Compound, Symmetry, Functional, Remark, Result, experiment
manganese oxide Mn2O3, C2/c, DFT (r2SCAN), -, largest atomic moment 3.17 μB; magnetisation 0.00 T, "Mn2O3 (Pbca): ordered moment = 4.2 μB (for Mn, 2 K, neutron powder diffraction)"
NaEuPO4, P-3m1, DFT (r2SCAN), the magnetic order is undecided, largest atomic moment 6.69 μB; magnetisation 0.89 T; lead of parallel spins over the best other order 0.0 meV per magnetic atom, -
Au2MnAl, Fm-3m, DFT (r2SCAN), -, largest atomic moment 4.09 μB; magnetisation 0.74 T; size of the spin polarisation at Fermi level 31 %, "saturation magnetisation = 0.406 T (low temperature, T to 0 K)"
lanthanum ruthenium chloride La2Ru2Cl, P-6m2, r2SCAN+rVV10, the magnetic order is undecided, largest atomic moment 0.64 μB; magnetisation 0.12 T; size of the spin polarisation at Fermi level 3 %; lead of parallel spins over the best other order 1 meV per magnetic atom, -
lithium cobalt selenide LiCo4Se4, Pmm2, DFT (r2SCAN), -, largest atomic moment 2.10 μB; magnetisation 0.00 T; size of the spin polarisation at Fermi level 0.0 %; lead of parallel spins over the best other order -19 meV per magnetic atom, -
manganese iridium phosphide MnIrP, Pnma, DFT (r2SCAN), -, largest atomic moment 3.66 μB; magnetisation 1.01 T; size of the spin polarisation at Fermi level 2 %, -
potassium gadolinium copper oxide KGdCuO3, C2/m, DFT (r2SCAN), the magnetic order is undecided, largest atomic moment 6.86 μB; magnetisation 0.00 T; lead of parallel spins over the best other order -85 meV per magnetic atom, -
barium nickel antimonide BaNiSb, P-6m2, r2SCAN+rVV10, the magnetic order is undecided, largest atomic moment 0.14 μB; magnetisation 0.02 T; size of the spin polarisation at Fermi level 39 %; lead of parallel spins over the best other order 0.0 meV per magnetic atom, -
EuSn(BO3)2, R-3, DFT (r2SCAN), the magnetic order is undecided, largest atomic moment 6.75 μB; magnetisation 0.68 T; size of the spin polarisation at Fermi level 83 %; lead of parallel spins over the best other order -1 meV per magnetic atom, -
RbMnCrCl6, R3, DFT-PBE, -, largest atomic moment 4.22 μB; magnetisation 0.40 T; lead of parallel spins over the best other order 27 meV per magnetic atom, -
rutile-type CrO2, -, DFT (r2SCAN), -, largest atomic moment 1.83 μB; magnetisation 0.83 T; size of the spin polarisation at Fermi level 100 %; lead of parallel spins over the best other order 49 meV per magnetic atom, "saturation magnetisation = 0.647 T (rutile, 293 K)"
Co2RhPt2, I4mm, DFT (r2SCAN), -, largest atomic moment 2.26 μB; magnetisation 1.02 T; size of the spin polarisation at Fermi level 47 %; lead of parallel spins over the best other order 13.7 meV per magnetic atom, -
TiBr2, P-3m1, r2SCAN+U+rVV10, -, largest atomic moment 1.61 μB; magnetisation 0.00 T; lead of parallel spins over the best other order -19 meV per magnetic atom, -
Mn3GeO6, R3, DFT-PBE, -, largest atomic moment 3.87 μB; magnetisation 0.00 T; lead of parallel spins over the best other order -122 meV per magnetic atom, -
Ba2CrRuO6, R3m, DFT (r2SCAN), -, largest atomic moment 2.12 μB; magnetisation 0.00 T, -
Cr2O4(IO3), P1, r2SCAN+rVV10, -, largest atomic moment 2.23 μB; magnetisation 0.00 T; lead of parallel spins over the best other order -8.6 meV per magnetic atom, -
thallium iron bromide TlFeBr3, Pnma, r2SCAN+rVV10, -, largest atomic moment 3.51 μB; magnetisation 0.00 T; lead of parallel spins over the best other order -3 meV per magnetic atom, -
Mn2RhGe, F-43m, DFT (r2SCAN), the magnetic order is undecided, largest atomic moment 3.81 μB; magnetisation 0.07 T; size of the spin polarisation at Fermi level 28 %; lead of parallel spins over the best other order -148 meV per magnetic atom, -
GdBi3O6, P21/m, r2SCAN+rVV10, -, largest atomic moment 6.87 μB; magnetisation 0.00 T; lead of parallel spins over the best other order -1 meV per magnetic atom, -
CsFe3O4, I-42d, r2SCAN+U, -, largest atomic moment 3.70 μB; magnetisation 0.00 T; lead of parallel spins over the best other order -158 meV per magnetic atom, -
Ca-Mn compound Ca4Mn, P-3m1, DFT (r2SCAN), -, largest atomic moment 4.32 μB; magnetisation 0.00 T; size of the spin polarisation at Fermi level 0.0 %; lead of parallel spins over the best other order -52.6 meV per magnetic atom, -
URuPtGaSi, P4/nmm, DFT (r2SCAN), -, largest atomic moment 2.36 μB; magnetisation 0.00 T; size of the spin polarisation at Fermi level 0.0 %; lead of parallel spins over the best other order -127.5 meV per magnetic atom, -
Ti-Mn-Pd-Au compound Ti2Mn4Pd2Au, I4/mmm, DFT (r2SCAN), -, largest atomic moment 3.95 μB; magnetisation 0.00 T; size of the spin polarisation at Fermi level 0.0 %; lead of parallel spins over the best other order -302 meV per magnetic atom, -
manganese iron silicide MnFe4Si3, Im-3m, DFT-PBE, -, largest atomic moment 2.48 μB; magnetisation 0.41 T; size of the spin polarisation at Fermi level 100 %; lead of parallel spins over the best other order 78 meV per magnetic atom, "MnFe4Si3 (alloy, P63/mcm): saturation moment per atom = 0.9523 μB (20 K, vibrating-sample magnetometry)"
uranium gold phosphide UAuP, P63/mmc, DFT-PBE, -, largest atomic moment 2.34 μB; magnetisation 0.00 T; size of the spin polarisation at Fermi level 0.0 %; lead of parallel spins over the best other order -20 meV per magnetic atom, -
UAsS, P4/nmm, DFT (r2SCAN), the magnetic order is undecided, largest atomic moment 2.39 μB; magnetisation 0.49 T; size of the spin polarisation at Fermi level 72 %; lead of parallel spins over the best other order 1 meV per magnetic atom, "ordered moment = 1.24 μB (for U, 4 K, neutron powder diffraction), saturation moment per atom = 0.39 μB (4.2 K, spontaneous moment from easy-axis magnetisation)"
GdBeSi, P63/mmc, DFT (r2SCAN), -, largest atomic moment 7.21 μB; magnetisation 1.64 T; size of the spin polarisation at Fermi level 39 %; lead of parallel spins over the best other order 27 meV per magnetic atom, -
NpON, P4/nmm, DFT (r2SCAN), -, largest atomic moment 2.04 μB; size of the spin polarisation at Fermi level 100 %, -
silver manganese fluoride AgMnF4, P-1, r2SCAN+U+rVV10, the magnetic order is undecided, largest atomic moment 3.28 μB; magnetisation 0.63 T; lead of parallel spins over the best other order 0.0 meV per magnetic atom, -
LiV2F7, C2221, r2SCAN+rVV10, the magnetic order is undecided, largest atomic moment 1.58 μB; magnetisation 0.43 T; lead of parallel spins over the best other order 0.0 meV per magnetic atom, -
nickel hafnium oxide NiHfO3, R-3, r2SCAN+U, -, largest atomic moment 1.72 μB; magnetisation 0.00 T; lead of parallel spins over the best other order -2 meV per magnetic atom, -
Gd2SiS, R-3m, DFT-PBE, -, largest atomic moment 6.93 μB; magnetisation 0.00 T; size of the spin polarisation at Fermi level 0.0 %; lead of parallel spins over the best other order -4 meV per magnetic atom, -